Simulation summary

SnGeSi<sub>2</sub>O<sub>8</sub> (#71), ε_[100] = +1%, uniaxial | LAK | volume per atom: 9.4 A^3/atom
Li<sub>2</sub>TaNbO<sub>6</sub> (#146), (0001) plane strained biaxially by -1.2% | PET-MAD-S 1.6 (machine-learned potential) | volume per atom: 10.9 A^3/atom
TaZrN<sub>2</sub> (#187) | PET-MAD-S 1.6 (machine-learned potential) | volume per atom: 11.2 A^3/atom
HgCd<sub>3</sub>S<sub>4</sub> (#156) | Stillinger-Weber (force field) | volume per atom: 24.9 A^3/atom
Ge<sub>3</sub>Si<sub>2</sub>C (#156), (11-20) plane strained biaxially by -1% | GGA-PBEsol | volume per atom: 18.0 A^3/atom
Pb<sub>2</sub>HfZrO<sub>6</sub> (#123) | MACE-MPA-0 (machine-learned potential) | volume per atom: 14.6 A^3/atom
Cd<sub>3</sub>In<sub>2</sub>O<sub>6</sub> (#160) | GGA-PBE | volume per atom: 15.8 A^3/atom
Hf<sub>2</sub>S<sub>2</sub>SeTe (#8) | rev-vdW-DF2 | volume per atom: 24.9 A^3/atom
Hf<sub>2</sub>TiS<sub>6</sub> (#164), (0001) plane strained biaxially by -0.8% | PBE+D3(BJ) | volume per atom: 20.1 A^3/atom
defect chalcopyrite cadmium indium telluride | vdW-DF-cx | volume per atom: 34.6 A^3/atom; vs measured: volume = 34.10 Å³/atom (diffraction)
ZrSi<sub>2</sub>N<sub>4</sub> (#6) | GGA-PBE | volume per atom: 12.4 A^3/atom
MgY<sub>6</sub>Ag (#187) | SevenNet-l3i5 (machine-learned potential) | volume per atom: 29.2 A^3/atom
In<sub>2</sub>TeS (#11) | PET-MAD-S 1.6 (machine-learned potential) | volume per atom: 29.7 A^3/atom
InAs (indium monoarsenide), (110) plane strained biaxially by +2.25% | GGA-PBE | volume per atom: 30.3 A^3/atom; vs measured: unstrained InAs (F-43m): volume = 27.79 Å³/atom (diffraction)
Ru3Ga2Sb2 (C2/m) | GGA-PBE | volume per atom: 19.1 A^3/atom
TiCrP (#189), at a pressure of 20 GPa | r²SCAN | volume per atom: 11.7 A^3/atom; vs measured: TiCrP (P-62m) at ambient pressure: volume = 12.96 Å³/atom (diffraction)
Y<sub>3</sub>Sc<sub>2</sub>AlN<sub>6</sub> (#8), (100) plane strained biaxially by +1.6% | GGA-PBEsol | volume per atom: 12.7 A^3/atom
MnCoNiGe (#216) | SevenNet-l3i5 (machine-learned potential) | volume per atom: 11.9 A^3/atom
PtCu5 (R-3m) | GGA-PBE | volume per atom: 15.5 A^3/atom
ZnSiP2 (Fdd2) | revPBE | volume per atom: 20.0 A^3/atom
In3GaP2As2 (Pmm2) | r²SCAN | volume per atom: 25.6 A^3/atom
Mg<sub>2</sub>ZnO<sub>3</sub> (#139), (001) plane strained biaxially by +0.8% | GGA-PBEsol | volume per atom: 9.6 A^3/atom
CaGa<sub>2</sub> (#227) | SCAN | volume per atom: 20.3 A^3/atom
ZrGeTe<sub>4</sub> (#36), ε_[001] = -3.6%, uniaxial | r2SCAN+D3(BJ) | volume per atom: 29.4 A^3/atom; vs measured: unstrained ZrGeTe4 (Cmc21): volume = 29.04 Å³/atom (150 K, diffraction)